Simulation summary

Experimentally, TiN (Fm-3m) has a plasma energy of 7 eV. rocksalt TiN (Fm-3m) was studied in DFT-PBEsol, where its mean density of states in a window of roughly ±0.2 eV centred on E_F equals 0.401 states/eV per atom, its average band velocity magnitude at E_F equals 7.362 10⁵ m/s, its polarization-averaged intraband plasma energy equals 7.915 eV and its direction-averaged ρλ equals 5.963 10⁻¹⁶ Ω m².
fcc Ca (Fm-3m) (+4.5% shear strain between [001] and [110]) was studied in PW91, where its mean density of states in a window of roughly ±0.2 eV centred on E_F equals 1.231 states/eV per atom, its polarization-averaged intraband plasma energy equals 3.974 eV, its direction-averaged ρλ equals 13.69 10⁻¹⁶ Ω m², its strain energy E_s equals 3.707 meV/atom and its σ_shear equals 0.675 GPa.
PtCu (P63/mmc) was studied in DFT-PBEsol, where its mean density of states in a window of roughly ±0.2 eV centred on E_F equals 1.262 states/eV per atom, its average band velocity magnitude at E_F equals 2.667 10⁵ m/s, its polarization-averaged intraband plasma energy equals 5.399 eV, its ab-plane unscreened plasma frequency equals 5.159 eV, its ħω_p,c equals 5.850 eV and its direction-averaged ρλ equals 7.130 10⁻¹⁶ Ω m².
hcp La (P63/mmc) (at 8 GPa) was studied in WC (remark: doubtful), where its mean density of states in a window of roughly ±0.2 eV centred on E_F equals 1.331 states/eV per atom.
Ti2AlN MAX phase (+2.4% (0001) biaxial strain) was studied in WC, where its mean density of states in a window of roughly ±0.2 eV centred on E_F equals 0.485 states/eV per atom, its strain energy E_s equals 14.55 meV/atom and its avg. in-plane stress (+ = tension) equals 7.551 GPa.
Experimentally, HfN (Fm-3m) has a plasma energy of 8.01 eV (film, 295 K, Drude-Lorentz fit to published optical spectra). B1 HfN (+0.8% strain applied along the [110] axis) was studied in DFT-PBE, where its mean density of states in a window of roughly ±0.2 eV centred on E_F equals 0.311 states/eV per atom, its average band velocity magnitude at E_F equals 10.65 10⁵ m/s, its polarization-averaged intraband plasma energy equals 9.108 eV, its direction-averaged ρλ equals 6.583 10⁻¹⁶ Ω m², its strain energy E_s equals 0.819 meV/atom and its longitudinal stress in uniaxial tension (+) or compression (−) equals 2.814 GPa.
Within r2SCAN+rVV10, Cu (Fm-3m) is found to have a mean density of states in a window of roughly ±0.2 eV centred on E_F of 0.283 states/eV per atom and an average band velocity magnitude at E_F of 11.52 10⁵ m/s.
half-Heusler LuAuSn was studied in DFT-PBEsol, where its mean density of states in a window of roughly ±0.2 eV centred on E_F equals 0.072 states/eV per atom, its isotropic shear modulus μ (Hill approximation) equals 47.25 GPa, its Hill Young's modulus E_H equals 121.8 GPa, its elastic modulus C11 equals 147.8 GPa, its elastic modulus C12 equals 70.66 GPa and its elastic modulus C44 equals 54.14 GPa.
Within revPBE, HfWVC3 (P3m1) is found to have a mean density of states in a window of roughly ±0.2 eV centred on E_F of 0.457 states/eV per atom.
NbC (P-6m2) (on the lattice of MoC) was studied in vdW-DF-C09, where its mean density of states in a window of roughly ±0.2 eV centred on E_F equals 0.679 states/eV per atom and its average band velocity magnitude at E_F equals 4.346 10⁵ m/s.
NaCl-type SnAs was studied in DFT-r2SCAN, where its mean density of states in a window of roughly ±0.2 eV centred on E_F equals 0.308 states/eV per atom, its average band velocity magnitude at E_F equals 15.06 10⁵ m/s, its polarization-averaged intraband plasma energy equals 8.792 eV and its direction-averaged ρλ equals 9.646 10⁻¹⁶ Ω m².
When Os (P63/mmc) at ambient pressure is measured, the shear modulus is 275.2 GPa (single crystal, Hill average of measured single-crystal constants), the C11 is 749.5 GPa (single crystal, 300 K) and the C12 is 229.9 GPa (single crystal, 300 K). When Os (hexagonal, P63/mmc) at ambient pressure is measured, the Young's modulus is 620 GPa (298 K). Within DFT-PBEsol, Os (P63/mmc) (at 6 GPa) is found to have a mean density of states in a window of roughly ±0.2 eV centred on E_F of 0.576 states/eV per atom, an average band velocity magnitude at E_F of 8.143 10⁵ m/s, an isotropic shear modulus μ (Hill approximation) of 296.1 GPa, a Hill Young's modulus E_H of 732.3 GPa, an elastic modulus C11 of 842.8 GPa and an elastic modulus C12 of 264.9 GPa.
L12 NbIr3 was studied in DFT-PBEsol, where its mean density of states in a window of roughly ±0.2 eV centred on E_F equals 0.393 states/eV per atom, its average band velocity magnitude at E_F equals 6.115 10⁵ m/s, its isotropic shear modulus μ (Hill approximation) equals 222.7 GPa, its Hill Young's modulus E_H equals 550.2 GPa, its elastic modulus C11 equals 570.1 GPa and its elastic modulus C12 equals 234.8 GPa.
In the lab, unstrained Ag (Fm-3m) shows a plasma energy of 9.2 eV (Drude plasma energy), a plasma energy of 9 eV and a plasma energy of 9.2 eV (Drude fit with constant interband permittivity). Within DFT (LDA), 3C-Ag ((001) in-plane biaxial strain of +1.5%, no out-of-plane cell relaxation) is found to have a mean density of states in a window of roughly ±0.2 eV centred on E_F of 0.257 states/eV per atom, an average band velocity magnitude at E_F of 14.59 10⁵ m/s, a polarization-averaged intraband plasma energy of 9.326 eV, an ab-plane unscreened plasma frequency of 9.328 eV, a ħω_p,c of 9.323 eV and a direction-averaged ρλ of 8.345 10⁻¹⁶ Ω m².
Within optB88-vdW, B2 RuAl (Pm-3m) ((001) in-plane biaxial strain of +2.4%, no out-of-plane cell relaxation) is found to have a mean density of states in a window of roughly ±0.2 eV centred on E_F of 0.870 states/eV per atom, an average band velocity magnitude at E_F of 5.112 10⁵ m/s, a polarization-averaged intraband plasma energy of 7.418 eV, an ab-plane unscreened plasma frequency of 7.393 eV, a ħω_p,c of 7.467 eV and a direction-averaged ρλ of 5.816 10⁻¹⁶ Ω m².
Within DFT-PBEsol, Mo2CoNi (Pmmm) is found to have a mean density of states in a window of roughly ±0.2 eV centred on E_F of 0.770 states/eV per atom, an average band velocity magnitude at E_F of 3.557 10⁵ m/s, an isotropic shear modulus μ (Hill approximation) of 125.1 GPa, a Hill Young's modulus E_H of 325.6 GPa, a polarization-averaged intraband plasma energy of 5.859 eV and a direction-averaged ρλ of 8.309 10⁻¹⁶ Ω m².
Within DFT-r2SCAN, rocksalt ScSb (Fm-3m) (at 3 GPa) is found to have a mean density of states in a window of roughly ±0.2 eV centred on E_F of 0.147 states/eV per atom.
Within DFT-PBEsol, gamma-CuTi-type TiAg (+3% (001) biaxial strain) is found to have a mean density of states in a window of roughly ±0.2 eV centred on E_F of 0.442 states/eV per atom, a polarization-averaged intraband plasma energy of 4.033 eV, an ab-plane unscreened plasma frequency of 4.483 eV, a ħω_p,c of 2.932 eV, a direction-averaged ρλ of 19.91 10⁻¹⁶ Ω m² and a resistivity–mean free path product in the basal plane of 16.70 10⁻¹⁶ Ω m².
Within DFT-PBE, LaAs (Fm-3m) (using the LaP cell parameters) (remark: doubtful) is found to have a mean density of states in a window of roughly ±0.2 eV centred on E_F of 0.106 states/eV per atom.
Pt2Si (I4/mmm) (+3.38% [100]/[001] shear strain) was studied in WC, where its mean density of states in a window of roughly ±0.2 eV centred on E_F equals 0.249 states/eV per atom and its average band velocity magnitude at E_F equals 10.44 10⁵ m/s.
WC-type NbN (uniaxially strained by +2% along [11-20], zero transverse strain) was studied in DFT-PBE, where its mean density of states in a window of roughly ±0.2 eV centred on E_F equals 0.116 states/eV per atom, its strain energy E_s equals 7.499 meV/atom and its longitudinal stress in uniaxial tension (+) or compression (−) equals 10.73 GPa.
NbMoGe4 (P4/mmm) was studied in WC, where its mean density of states in a window of roughly ±0.2 eV centred on E_F equals 0.323 states/eV per atom.
WMo (P21/m) was studied in RPBE, where its mean density of states in a window of roughly ±0.2 eV centred on E_F equals 0.515 states/eV per atom and its average band velocity magnitude at E_F equals 7.344 10⁵ m/s.
Within DFT-PBE, CdI2-type PdTe2 (at 2 GPa) is found to have a mean density of states in a window of roughly ±0.2 eV centred on E_F of 0.498 states/eV per atom and an average band velocity magnitude at E_F of 6.551 10⁵ m/s.
Ti2NbRu3 (P4/mmm) was studied in DFT-PBEsol, where its mean density of states in a window of roughly ±0.2 eV centred on E_F equals 0.542 states/eV per atom, its isotropic shear modulus μ (Hill approximation) equals 101.0 GPa, its Hill Young's modulus E_H equals 266.1 GPa, its elastic modulus C11 equals 405.3 GPa, its elastic modulus C12 equals 143.5 GPa and its elastic modulus C13 equals 175.4 GPa.
In experiments on V (Im-3m) at ambient pressure, the plasma energy is 4.92 eV (from infrared Drude fit, optical). Within DFT-PBEsol, bcc V (at 4 GPa) is found to have a mean density of states in a window of roughly ±0.2 eV centred on E_F of 1.671 states/eV per atom, an average band velocity magnitude at E_F of 4.193 10⁵ m/s, a polarization-averaged intraband plasma energy of 8.612 eV and a direction-averaged ρλ of 3.302 10⁻¹⁶ Ω m².
Within PW91, Ca3GeN (Pm-3m) is found to have a mean density of states in a window of roughly ±0.2 eV centred on E_F of 0.744 states/eV per atom.
Within DFT-PBEsol, YAg2Cd (Fm-3m) is found to have a mean density of states in a window of roughly ±0.2 eV centred on E_F of 0.674 states/eV per atom, an average band velocity magnitude at E_F of 5.178 10⁵ m/s, an isotropic shear modulus μ (Hill approximation) of 22.14 GPa, a Hill Young's modulus E_H of 61.19 GPa, an elastic modulus C11 of 100.5 GPa and an elastic modulus C12 of 78.97 GPa.
Within DFT-PBEsol, B2 PdCu (Pm-3m) (-1% strain applied along the [110] axis) (remark: doubtful) is found to have a mean density of states in a window of roughly ±0.2 eV centred on E_F of 0.718 states/eV per atom.
CuAl2 (Cmcm) (using the TiAl2 cell parameters) was studied in DFT-PBEsol, where its mean density of states in a window of roughly ±0.2 eV centred on E_F equals 0.410 states/eV per atom.
Pd3Ti (Pm-3m) (using the Pd3Sn cell parameters) was studied in WC (remark: doubtful), where its mean density of states in a window of roughly ±0.2 eV centred on E_F equals 0.381 states/eV per atom.
ZrB2 (P6/mmm) (using the TaB2 cell parameters) was studied in RPBE, where its mean density of states in a window of roughly ±0.2 eV centred on E_F equals 0.099 states/eV per atom.